{"compound": "ordered In0.75Al0.25N", "space_group": "Pm", "system": "+3% biaxial strain in the (001) plane", "method": "DFT (r2SCAN)", "average electron effective mass [m₀]": 0.09}
{"compound": "cesium bismuth oxide CsBiO2", "space_group": "C2/c", "method": "HSE06@PBE", "calculated band-gap energy [eV]": 3.4}
{"compound": "Hf3TiCN3", "space_group": "P4mm", "method": "DFT (PBE)", "ΔE_f [eV atom⁻¹]": -1.6}
{"compound": "aluminum indium oxide AlInO3", "space_group": "R3c", "method": "MACE-MPA-0 (machine-learned potential)", "single-crystal elastic constant C44 [GPa]": 84.41, "Poisson's ratio (Voigt–Reuss–Hill average)": 0.269, "longitudinal sound velocity v_l (polycrystalline) [km/s]": 6.955, "polycrystalline transverse sound velocity [km/s]": 3.909, "θ_D from elastic constants [K]": 590.3}
{"compound": "Cu4NH", "space_group": "P-43m", "system": "+1.2% biaxial strain in the (001) plane", "method": "mBJ", "remark": "doubtful: the gap is so narrow that the bands may be crossed or inverted", "calculated minimum direct band gap [eV]": 0.104}
{"compound": "antiperovskite AgCu3N", "method": "DFT (PBEsol)", "ΔE_f [eV atom⁻¹]": 0.2}
{"compound": "vanadium silicide V3Si", "space_group": "P63/mmc", "method": "DFT (r2SCAN)", "magnetic moment per atom [Bohr magnetons per atom]": 0.3}
{"compound": "intermetallic MoRu4", "space_group": "P-6m2", "system": "+1% biaxial strain in the (0001) plane", "method": "DFT (PBEsol)", "strain along the (0001) plane normal [%]": -0.618}
{"compound": "Zn5CdS5Se", "space_group": "P3m1", "system": "+1% biaxial strain in the (11-20) plane", "method": "PBE+D3", "strain energy per atom [meV/atom]": 1.620, "average of the two in-plane principal stresses (tension taken as positive) [GPa]": 1.147}
{"compound": "intermetallic WTi3", "space_group": "R-3m", "method": "DFT (PBEsol)", "ΔE_f [eV atom⁻¹]": 0.0}
{"compound": "rocksalt HfC", "space_group": "Fm-3m", "method": "DFT-LDA", "volume [Å³/atom]": 12}
{"compound": "Cd2SnZnO4", "space_group": "Pmm2", "method": "HSE06@PBE", "calculated minimum direct band gap [eV]": 2.502}
{"compound": "tungsten niobium sulfide WNbS4", "system": "two-dimensional (2D) nanosheet", "method": "DFT (PBEsol)", "workfunction [eV]": 6.0}
{"compound": "Ba2SrCaTi4O12", "space_group": "I4/mmm", "system": "+2% biaxial strain in the (110) plane, other dimensions held", "method": "r²SCAN+rVV10", "strain energy per atom [meV/atom]": 12.71, "average of the two in-plane principal stresses (tension taken as positive) [GPa]": 7.978}
{"compound": "GeSe2", "space_group": "Fdd2", "system": "+2.25% biaxial strain in the (001) plane, other dimensions held", "method": "DFT (PBE)", "average electron effective mass [m₀]": 0.32}
{"compound": "Sn2ZnSeTe2", "space_group": "P-3m1", "method": "PET-OMAD-S (machine-learned potential)", "volume [Å³/atom]": 26}
{"compound": "In2PAs", "space_group": "P-4m2", "method": "DFT (PBE)", "wavenumber of the lowest-lying optical phonon at the Brillouin zone centre (negative if imaginary) [1/cm]": 57.59}
{"compound": "intermetallic TaGa3", "space_group": "I4/mmm", "system": "+2% biaxial strain in the (001) plane", "method": "DFT (PBEsol)", "density of states within about 0.2 eV of the Fermi energy [states/eV per atom]": 0.228, "strain energy per atom [meV/atom]": 12.15, "average of the two in-plane principal stresses (tension taken as positive) [GPa]": 5.895}
{"compound": "SnSSe", "space_group": "C2/m", "system": "+2% uniaxial strain along [010], other dimensions held", "method": "DFT (r2SCAN)", "calculated minimum direct band gap [eV]": 1.170}
{"compound": "α-Sn", "space_group": "Fd-3m", "experiment": "volume = 34.19 Å³/atom (diffraction)", "method": "DFT (PBE)", "volume [Å³/atom]": 37}
{"compound": "intermetallic TiTa2IrCo8", "space_group": "Cm", "system": "+2% biaxial strain in the (001) plane", "method": "RPBE", "density of states within about 0.4 eV of the Fermi energy [states/eV per atom]": 1.218}
{"compound": "scandium indium oxide ScInO3", "space_group": "R32", "system": "-4.5% biaxial strain in the (0001) plane, other dimensions held", "method": "MACE-MPA-0 (machine-learned potential)", "strain energy per atom [meV/atom]": 71.07, "average of the two in-plane principal stresses (tension taken as positive) [GPa]": -22.09}
{"compound": "magnesium zirconium oxide MgZrO3", "space_group": "P4mm", "method": "DFT (PBE)", "calculated band-gap energy [eV]": 2.4}
{"compound": "intermetallic Ag2AuSn", "space_group": "Pmm2", "method": "SevenNet-0 (machine-learned potential)", "Voigt–Reuss–Hill shear modulus [GPa]": 7.84, "Hill-averaged Young's modulus [GPa]": 22.73}
{"compound": "Bi2SbAsSe3Te3", "system": "two-dimensional (2D) nanosheet, +2% biaxial strain in its plane", "method": "DFT (PBEsol)", "average electron effective mass [m₀]": 0.09}
{"compound": "m-HfO2", "system": "-1% biaxial strain in the (100) plane", "experiment": "unstrained HfO2 (monoclinic, P21/c): band gap = 5.7 eV", "method": "LDA (VWN)", "calculated band-gap energy [eV]": 3.8}
{"compound": "lanthanum ruthenium titanium oxide La2RuTiO6", "space_group": "Fm-3m", "method": "DFT-LDA", "cell parameter a [Å]": 7.757, "density [g/cm3]": 7.439, "average distance from each atom to its closest neighbor [Å]": 2.079}
{"compound": "Ta2NbN3", "space_group": "R32", "system": "-1.6% biaxial strain in the (10-10) plane", "method": "DFT (r2SCAN)", "wavenumber of the lowest-lying optical phonon at the Brillouin zone centre (negative if imaginary) [1/cm]": 221.1}
{"compound": "AuBiAsBr", "space_group": "R3m", "system": "-1.6% uniaxial strain along [1-100]", "method": "PBE+D3(BJ)", "density of states within about 0.2 eV of the Fermi energy [states/eV per atom]": 0.137, "strain energy per atom [meV/atom]": 0.887, "uniaxial tensile stress (negative in compression) [GPa]": -0.518}
{"compound": "HfV2H4", "space_group": "I41/a", "system": "+1% biaxial strain in the (100) plane", "method": "MACE-MPA-0 (machine-learned potential)", "volume [Å³/atom]": 8}
{"compound": "ordered ZnGe1.5Sn1.5O4", "space_group": "P4mm", "method": "rev-vdW-DF2", "volume [Å³/atom]": 16}
{"compound": "GeS", "system": "sheet, +2.4% uniaxial strain in its plane, at right angles to a shortest lattice vector", "method": "PET-OMAD-S (machine-learned potential)", "strain energy per atom [meV/atom]": 0.836, "2D uniaxial stress σ (positive in tension) [N/m]": 0.233}